Task: estimate the HSE06 result for NbCo(010) (#62) (7.9 Å slab).
Answer: calculated bandgap energy 0.00 eV

Task: estimate the PBEsol result for In₃SbS₆(010) (#11) (5.8 Å slab).
Answer: calculated bandgap energy 0.63 eV

Q: What does HSE06 give for TiNb(110) (#221) (13.7 Å slab)?
A: The calculated bandgap energy is 0.00 eV.

Q: What does HSE12+SOC give for Hf₂IrSi₂ (#71)?
A: The calculated bandgap energy is 0.00 eV.

Q: What does HSE06 give for V₂Mo₅(001) (#12) (13.6 Å slab)?
A: The calculated bandgap energy is 0.00 eV.

Task: estimate the HLE17 result for MgZnMo2O8 (P2).
Answer: calculated bandgap energy 2.54 eV

Task: estimate the HISS result for YGeBi(001) (#63) (8.3 Å slab).
Answer: calculated bandgap energy 0.00 eV

Task: estimate the PBEsol result for BaCuAs (I41md) (remark: doubtful: the gap is so narrow that the bands may be crossed or inverted).
Answer: calculated bandgap energy 0.06 eV

Task: estimate the HSE06 result for Mg₂Au₄CuSn(101̄0) (#166) (6.6 Å slab).
Answer: calculated bandgap energy 0.00 eV

Q: What does PBEsol+DMFT give for the (100) surface of FeCo2Pt (I-4m2) (5.4 Å film)?
A: The calculated bandgap energy is 0.00 eV.

Task: estimate the r2SCAN result for Y₃Pd(100) (#62) (10.4 Å slab).
Answer: calculated bandgap energy 0.00 eV
In the lab, bulk Y3Pd (Pnma) shows a band gap of 0 eV (metallic, no gap).

Q: What does HISS give for Fe₄CoPt₃(100) (#139) (7.5 Å slab)?
A: The calculated bandgap energy is 0.00 eV.

Task: estimate the HSE06 result for TiNbWAl (#99).
Answer: calculated bandgap energy 0.00 eV

Q: What does HSEsol give for Co₃PtNi₃(0001) (#176) (10.2 Å slab)?
A: The calculated bandgap energy is 0.00 eV.

Q: What does r2SCAN give for Zr4Mo4SiGe3 (Pm)?
A: The calculated bandgap energy is 0.00 eV.

Q: What does PBEsol give for La2CoIr3 (R-3m)?
A: The calculated bandgap energy is 0.00 eV.

Q: What does r2SCAN give for Co₃Ga₂Al₂(0001) (#166) (19.2 Å slab)?
A: The calculated bandgap energy is 0.00 eV.

Q: What does HSE06 give for Pd₁₀CdNi (#12)?
A: The calculated bandgap energy is 0.00 eV.

Q: What does HSE06 give for the (11-20) surface of Ti4SnPN2 (P-6m2) (7.8 Å film)?
A: The calculated bandgap energy is 0.00 eV.

Task: estimate the HSE06 result for a (100) film of Ta2WMn (about 9 Å thick ({110} on the underlying cubic axes)).
Answer: calculated bandgap energy 0.00 eV

Q: What does HSE06 give for the (100) surface of PtAg3 (I4/mmm) (6.1 Å film)?
A: The calculated bandgap energy is 0.00 eV.

Task: estimate the HSE06 result for the (100) surface of InMnF3 (C2/m) (16.2 Å film) (remark: not the ground state).
Answer: calculated bandgap energy 3.30 eV

Task: estimate the HSE03 result for 1T-palladium disulfide.
Answer: calculated bandgap energy 0.00 eV
Experiment gives PdS2 (Pbca) a band gap of 0.8 eV (powder, upper end of quoted experimental range 0.7-0.8 eV).

Q: What does HSEsol give for Ti₂MoAu(110) (#123) (6.8 Å slab)?
A: The calculated bandgap energy is 0.00 eV.

Task: estimate the PBEsol result for Ni₂Ge₃O₈ (#12).
Answer: calculated bandgap energy 0.66 eV

Task: estimate the HSEsol result for Mn₂IrN(112̄0) (#187) (11.9 Å slab).
Answer: calculated bandgap energy 0.00 eV

Task: estimate the HSE06 result for a slab model of the (111) surface of Y₆Al₂C (≈11-Å-thick layer with the outermost Al substituted by Ga, indices in the ordered crystal's lattice basis).
Answer: calculated bandgap energy 0.00 eV

Q: What does HISS+SOC give for ordered Hg₀.₇₅Zn₀.₂₅S(010) (#8) (10.1 Å slab)?
A: The calculated bandgap energy is 2.09 eV.

Q: What does HSE06+D3(BJ) give for a sheet of Sn4PtS5Se5 (Cm) (1 layer)?
A: The calculated bandgap energy is 1.80 eV.

Task: estimate the BLYP+D3 result for ordered Hg₀.₅Zn₀.₅Se(100) (#33) (3.6 Å slab).
Answer: calculated bandgap energy 1.69 eV

Q: What does PBEsol give for antifluorite lithium oxide(311) (5.5 Å slab)?
A: The calculated bandgap energy is 2.26 eV.
When bulk Li2O (Fm-3m) is measured, the band gap is 8.0 eV (single crystal).

Task: estimate the r2SCAN result for Ba₄SiBr₄ (#2).
Answer: calculated bandgap energy 0.58 eV